First-principles data

We ran GGA-PBE on Pd3Cu3Al2 (space group R-3m) (at 4 GPa) and found that its volume is 13.5 Å³/atom.
We ran GGA-PBEsol on CaZn3O4 (space group Amm2) (-1% biaxial strain in the (010) plane) (remark: doubtful) and found that its hole mass (harmonic mean over directions) is 0.746 m_e.
We ran TPSS on Ga1 P3 Sb2 (space group P-6m2) and found that its theoretical band gap is 0.00 eV.
We ran MACE-MPA-0 (machine-learned potential) on Cd2ZnS3 (space group P3m1) and found that its volume is 24.2 Å³/atom.
When ScH3O3 (space group P63/m) is calculated with GGA-PBEsol (remark: without LO-TO splitting), the highest zone-center phonon is 3577 cm-1.
When Al1 Ru1 (space group R-3m) is calculated with DFT-LDA, the volume is 13.5 Å³/atom. In experiments on Al1 Ru1 (Pm-3m), the volume is 13.39 Å³/atom (diffraction).
We ran PET-OMat-S (machine-learned potential) on Al1 As1 Cl1 Cu1 (space group R3m) (under biaxial strain of -1.2% in the (0001) plane) and found that its volume is 22.0 Å³/atom.
When Au1 Co1 Li2 Mg4 (space group R-3m) (uniaxially strained by +2.4% along [0001]) is calculated with GGA-PBEsol, the density of states within about 0.2 eV of the Fermi level is 0.531 states/eV per atom, the energy relative to the unstrained cell is 3.050 meV/atom and the uniaxial stress, positive in tension is 2.480 GPa.
When Cl3 Cs1 Cu2 (space group Cmcm) (under biaxial strain of +3% in the (001) plane) is calculated with SevenNet-l3i5 (machine-learned potential), the volume is 28.4 Å³/atom. Measurements on unstrained Cl3 Cs1 Cu2 (Cmcm) find a volume of 26.35 Å³/atom (diffraction).
We ran GGA-PBEsol on Ba1 Ca1 O6 Ti2 (space group Imm2) (under biaxial strain of -2% in the (001) plane) and found that its electron effective mass is 0.76 m_e.
We ran HSEsol on a two-dimensional structure of Bi1 Ge1 In1 S4 and found that its theoretical smallest direct gap is 1.100 eV.
When Hf2 Mo3 N6 W1 (space group P3m1) (under biaxial strain of -1.5% in the (0001) plane) is calculated with PET-OMAD-S (machine-learned potential), the volume is 10.2 Å³/atom.
When Ga1 In1 O3 (space group R32) is calculated with GGA-PBE (remark: doubtful: it includes the strain energy of another functional's geometry), the formation energy is -1.59 eV/atom.
We ran GGA-PBE on LiLaAg2 (space group P4/mmm) and found that its elastic constant C13 is 33.32 GPa, its elastic constant C33 is 47.00 GPa, its elastic constant C44 is 21.95 GPa, its Poisson's ratio (Hill average) is 0.329, its longitudinal speed of sound in a polycrystal is 3.089 km/s and its transverse speed of sound in a polycrystal is 1.560 km/s.
We ran GGA-PBEsol on alpha-NaS (space group P-62m) and found that its volume is 21.9 Å³/atom. In the lab, NaS (R-3m) shows a volume of 26.23 Å³/atom (diffraction).
When C2 Ga1 Nb1 (space group P63mc) is calculated with MACE-MPA-0+D3(BJ) (machine-learned potential), the volume is 13.2 Å³/atom.
When CdZnTi2O6 (space group R3) (+0.5% biaxial strain in the (0001) plane) is calculated with GGA-PBEsol, the strain normal to the (0001) plane is -0.474 %.
When Co1 Fe1 Ni4 Pt2 (space group Pmmm) is calculated with SCAN, the density of states within about 0.2 eV of the Fermi level is 0.770 states/eV per atom, the spin polarisation near the Fermi level is -61.23 % and the largest spin moment on one atom is 3.248 μB.
When Co2 Pt1 Rh1 (space group P2/m) is calculated with r²SCAN, the magnetic moment is 1.24 μB/atom.
When Ba3ZrHf2O9 (space group P4/mmm) is calculated with HSE06@PBE, the theoretical smallest direct gap is 5.421 eV.
We ran HSEsol on Nb2 O10 Ta1 V1 (space group Pm) (uniaxially strained by +1% along [010]) and found that its theoretical band gap is 2.83 eV.
When ZnPbSi (space group P63/mmc) is calculated with MACE-MPA-0 (machine-learned potential), the formation energy is 0.48 eV/atom.
We ran GGA-PBE on O7 Pb2 Sb2 (space group Fd-3m) (uniaxially strained by -2% along [110]) (remark: doubtful: the cells may differ in a second way, such as a distortion that only some of them made, so their differences needn't come from the stated change) and found that its density of states within about 0.4 eV of the Fermi level is 0.225 states/eV per atom.
We ran GFN1-xTB (tight binding) on Ge1 Sn1 (space group P63/mmc) and found that its energy relative to the I-4m2 structure is -17.57 meV/atom.